- ordered GaP0.2As0.8 [I-4m2, no. 119]: SCAN (remark: doubtful: it includes the strain energy of another functional's geometry) formation energy -0.39 eV/atom
- SiP [R-3m, no. 166], +2% biaxial strain parallel to (0001): sX-LDA calculated bandgap 0.46 eV; vs expt.: unstrained SiP (Cmc21): band gap = 1.71 eV
- Mg2HgZnTe2S2 [Fmm2]: PBEsol+U atomic volume 26.8 Å3/atom
- Sr2Au [Cmce, no. 64], using the Ba2Au cell parameters: PBEsol average DOS within approximately ±0.2 eV of the Fermi level 0.765 states/eV per atom
- hexagonal VSi2, -1% biaxial strain parallel to (11-20): MS0 average DOS within approximately ±0.2 eV of the Fermi level 0.509 states/eV per atom, strain energy 3.712 meV/atom, average in-plane stress (tensile positive) -5.163 GPa
- In2AlGaSe4 [I-42m], on the lattice of In2AlGaTe4: r2SCAN (remark: without LO-TO splitting) highest Γ-point phonon frequency 339 cm⁻¹
- Cu2IrZn [P4/mmm]: r2SCAN (remark: without LO-TO splitting) highest Γ-point phonon frequency 239 cm⁻¹
- KGaH2 [Cmcm, no. 63]: PBEsol formation energy -0.24 eV/atom
- ZnGa2SnN4 [I-4]: r2SCAN me* 0.12 m0
- Be2C3 [Pnnm], +2.4% uniaxial strain along [010]: PET-OMAD-S (machine-learned potential) strain energy 3.284 meV/atom, tension-positive uniaxial stress 5.443 GPa
- LaYCu2Ge2 [P-3m1, no. 164]: PET-MAD-S 1.6 (machine-learned potential) VRH shear modulus G 50.50 GPa, Hill-averaged Young's modulus 125.3 GPa, C11 168.3 GPa, C12 46.19 GPa, C13 51.11 GPa, C33 105.8 GPa
- CsBrF [I4/mmm, no. 139]: PBEsol (remark: without LO-TO splitting) highest Γ-point phonon frequency 285 cm⁻¹